DFT (PBE) run on 2H-SiC, +0.5% biaxial strain in the (0001) plane finished: lowest zone-centre optic mode frequency (negative when imaginary) = 257.3 1/cm, average high-frequency dielectric constant = 7.098; vs observed: unstrained SiC (P63mc): electronic permittivity 6.84 (along c, long-wavelength limit of Cauchy fit to measured indices)
DFT-LDA run on In4N3Cl3, sheet finished: reciprocal of the direction-averaged inverse hole effective mass = 0.237 m_0